AlTaO4 [C2/m], +0.75% biaxial strain in the (001) plane by PBE (remark: doubtful) => hole effective mass (harmonic mean over directions) 2.916 m0
MgCd2SnO4 [Amm2] by r2SCAN+D3(BJ) => ΔE_f -1.56 eV per atom
BaZrTe6 [Amm2], -1.5% biaxial strain in the (001) plane by PBE+D3(BJ) => D(E) averaged from about 0.2 eV below to about 0.2 eV above E_F 0.350 states/eV per atom, elastic strain energy 6.358 meV/atom, average of the two in-plane principal stresses (tension taken as positive) -2.360 GPa
Hf2NbC3 [P-3m1] by SevenNet-0 (machine-learned potential) => lowest optical phonon frequency at Γ (imaginary shown as negative) 103.2 1/cm
Fe6GaBi [P-6m2], spins ferromagnetic by PBE => magnetization M 1.65 μ_B/atom
Co2AgCu [P-6m2] by PBEsol => D(E) averaged from about 0.2 eV below to about 0.2 eV above E_F 1.053 states/eV per atom, mean Fermi speed 3.087 10⁵ m/s, spin polarisation near the Fermi level -70.06 %, modulus of rigidity (Hill average) 65.09 GPa, aggregate Young's modulus Y (VRH) 173.3 GPa, elastic stiffness constant C11 290.9 GPa
AsSbSTe2, two-dimensional (2D) nanosheet, +3% biaxial strain in its plane by AM05 => hole effective mass (harmonic mean over directions) 0.516 m0
YSc2In2N5 [Imm2], -1% biaxial strain in the (001) plane by LDA => electron effective mass m* 0.26 m0
ordered Cu2Sb0.25As0.75 [Amm2] by PBE => average volume per atom 15.0 Å^3/atom
ordered Ga0.75Al0.25N [Pm], -2.25% biaxial strain in the (001) plane, other dimensions held by PBE => hole effective mass (harmonic mean over directions) 0.569 m0, elastic strain energy 16.69 meV/atom, average of the two in-plane principal stresses (tension taken as positive) -10.68 GPa
AuAg2CuIn [R3m] by PET-MAD-S 1.6 (machine-learned potential) => modulus of rigidity (Hill average) 16.44 GPa, aggregate Young's modulus Y (VRH) 46.47 GPa, elastic stiffness constant C11 96.38 GPa, elastic stiffness constant C12 80.10 GPa, elastic stiffness constant C13 79.79 GPa, elastic stiffness constant C33 148.2 GPa
Ta2VSi6 [C222], -3% biaxial strain in the (001) plane by PBE => D(E) averaged from about 0.2 eV below to about 0.2 eV above E_F 0.430 states/eV per atom, elastic strain energy 34.87 meV/atom, average of the two in-plane principal stresses (tension taken as positive) -13.71 GPa
LaScO3 [P3m1] by MACE-MPA-0 (machine-learned potential) => average volume per atom 14.0 Å^3/atom [measured: LaScO3 (Pnma): volume 13.31 Å³/atom (diffraction)]
GaAs, -0.75% biaxial strain in the (001) plane by RPBE => elastic strain energy 0.909 meV/atom, average of the two in-plane principal stresses (tension taken as positive) -0.763 GPa
ordered Sc0.5Al0.5N [Cm] by PET-OMat-S (machine-learned potential) => average volume per atom 12.3 Å^3/atom
hexagonal-diamond Ge, -0.75% uniaxial strain along [11-20] by Tersoff (force field) => lowest optical phonon frequency at Γ (imaginary shown as negative) 111.3 1/cm